DFT results

We ran HSE03 on the Hg-Sn compound HgSn (Pm-3m, no. 221) and found that its volume per atom is 26.0 Å^3/atom.

When indium sulphide (Imm2, no. 44) (+1% uniaxial strain parallel to [100]) is calculated with GGA-PBEsol, the volume per atom is 25.7 Å^3/atom. Experimentally, unstrained In2S3 (R-3c) has a volume of 21.83 Å³/atom (diffraction).

We ran BLYP on titanium gallium carbide (Ti2GaC) (R3m, no. 160) and found that its volume per atom is 14.4 Å^3/atom.

When Zr4Ta3TiGe4 (I-42m) is calculated with AM05, the volume per atom is 18.1 Å^3/atom.